Crystal	Symmetry	Case	experiment	Method	Remark	Result
tetragonal YAsTe	P4/nmm	-	-	vdW-DF2	-	DOS within ~0.2 eV of EF 0.384 states/eV per atom
LiGaS2	P-4m2	-	-	PET-MAD-S 1.6+D3(BJ) (machine-learned potential)	without LO-TO splitting	highest-frequency Γ mode without LO–TO splitting 421 cm-1
chalcopyrite AgInSe2	I-42d	+1% biaxial strain in the (110) plane	unstrained AgInSe2 (I-42d): volume 27.27 Å³/atom (diffraction)	PBEsol	-	V/N 27.5 Å³/atom
hexagonal ordered Ba0.5Ca0.5As	P-6m2	+2% strain applied along the [1-100] axis	-	LDA	-	calculated band-gap energy 0.00 eV
K2ScO6Cl	Fm-3m	-	-	PBEsol	doubtful	hole conductivity effective mass (directional harmonic mean) 1.576 m_0
tetragonal BaPt2Al2	I4/mmm	-	-	AM05	-	V/N 20.7 Å³/atom
trigonal RbScSe2	P-3m1	with the lattice vectors of KScSe2	-	QSGW	-	calculated minimum direct band gap 3.589 eV
monoclinic RbKSb2S4	C2	+1.6% biaxial strain parallel to (001), zero out-of-plane strain	-	r²SCAN	-	lowest zone-center optical phonon frequency (negative if imaginary) 40.52 cm-1
GaAlP2	R3m	+0.75% biaxial strain in the (0001) plane	-	r²SCAN	-	energy difference ΔE with respect to the unstrained lattice 1.391 meV atom⁻¹; mean in-plane stress (negative in compression) 1.510 GPa
tetragonal Pt2MgGa	P4/mmm	-	-	r²SCAN	-	V/N 15.1 Å³/atom
tetragonal TiCoAl5	P4/mmm	-	-	SCAN	-	formation energy -0.45 eV per atom
NaHS	P21/m	-	-	r²SCAN	-	lowest zone-center optical phonon frequency (negative if imaginary) 83.29 cm-1
trigonal In3Sn2	P-3m1	-	-	SOGGA11	-	lowest zone-center optical phonon frequency (negative if imaginary) 48.87 cm-1
fluorite-type CoSi2	Fm-3m	+2% biaxial strain in the (001) plane	unstrained CoSi2 (Fm-3m): volume 12.87 Å³/atom (diffraction)	LAK	-	V/N 12.9 Å³/atom
CdI2-type SiS2	P-3m1	-0.5% strain applied along the [11-20] axis	-	r²SCAN0	-	calculated band-gap energy 3.17 eV
rhombohedral Ca2Ag3Au	R-3m	-	-	vdW-DF-C09	-	DOS within ~0.2 eV of EF 0.618 states/eV per atom